Crystal  Symmetry  System  Method  Remark  Result  experiment
Si2H2Cl4  P21/c  -  r2SCAN+D3(BJ)  doubtful  hole conductivity effective mass (directional harmonic mean) 5.833 m₀  -
Rb₃CrTe₄  I4̄3m  -  SevenNet-l3i5 (machine-learned potential)  -  elastic constant C11 11.37 GPa; elastic constant C12 8.13 GPa; elastic constant C44 -3.62 GPa  -
PdPt₆  C2/m  -  EAM (force field)  -  Hill shear modulus 63.75 GPa; Hill Young's modulus EH 177.8 GPa; Poisson's ratio (Voigt–Reuss–Hill average) 0.395; isotropic aggregate VP 4.260 km/s; polycrystalline transverse sound velocity 1.775 km/s; ΘD (elastic) 242.6 K  -
Cd₆Si₂NF  Fm3̄m  -  PBEsol+U  -  volume per atom 19 Å³/atom  -
V3Ir2  P4/mmm  -  PET-OMat-S (machine-learned potential)  -  volume per atom 14 Å³/atom  -
Hf₃SSe₂Te₃  P3m1  -  rev-vdW-DF2  -  volume per atom 27 Å³/atom  -
SiPtGe  Pnma  lattice fixed to that of SiCoGe  LAK  -  DOS within ~0.4 eV of EF 0.177 states/eV per atom  -
TiSi2O6  C2  -  DFT-PBEsol  -  volume per atom 15 Å³/atom  -
CdSnSeTe  -  sheet, +2% biaxial strain in its plane  DFT-r2SCAN  doubtful  ionisation energy 5.3 eV  -
CuIrAl10  Pmmm  +4.5% shear strain between [010] and [001]  v2-sregTM  -  DOS within ~0.4 eV of EF 0.334 states/eV per atom  -
AuNi₂Sn₃  P6₃/mmc  -  MS2  -  DOS within ~0.4 eV of EF 0.429 states/eV per atom  -
YNiLi  Pmma  -  DFT-r2SCAN  -  formation energy -0.2 eV per atom  -
BeHgGe₂P₄  Aem2  -  DFT-PBEsol  -  formation energy -0.1 eV per atom  -
tetragonal MgF₂  -  -  DFT (LDA)  -  volume per atom 11 Å³/atom  volume 10.73 Å³/atom (diffraction)
cubic BaTiO₃  -  -  HISS  -  calculated bandgap energy 4.0 eV  band gap 3.41 eV (thermal gap from high-temperature equilibrium conductivity (above 600 C), conductivity minimum vs PO2)
Ni2AgS4  P2/m  -1.6% biaxial strain in the (001) plane  PET-OMat-S (machine-learned potential)  -  total energy per atom referenced to zero strain 3.568 meV per atom; mean biaxial stress (tension positive) -2.006 GPa  -
C₆H₉N₅Pd  P1̄  at 8 GPa  HSE06+D3(BJ)  doubtful  hole conductivity effective mass (directional harmonic mean) 2.018 m₀  -
Co₂NiAl₃  P4/mmm  -  DFT-PBEsol  -  volume per atom 11 Å³/atom  -
TiPt₂S₂Se₄  P3m1  at 0.5 GPa  SOGGA  -  DOS within ~0.2 eV of EF 0.262 states/eV per atom  -
SbB3N4  Cm  on the lattice of AlB3N4  DFT (LDA)  doubtful: the gap is so narrow that the bands may be inverted  hole conductivity effective mass (directional harmonic mean) 0.989 m₀  -
Cs₂BaCd₂S₄  C2/m  -  PET-MAD-S 1.6 (machine-learned potential)  -  formation energy -1.4 eV per atom  -
Pt₂Si₃  P6₃/mmc  at 12 GPa  DFT-r2SCAN  -  ΔV/V -5.603 %  -
ordered ZnS₀.₂₅Se₀.₅Te₀.₂₅  R3m  -  Stillinger-Weber (force field)  -  volume per atom 24 Å³/atom  -
TaNb₂Se₆H₃  Cc  -  HSE06+D3  -  calculated bandgap energy 2.1 eV  -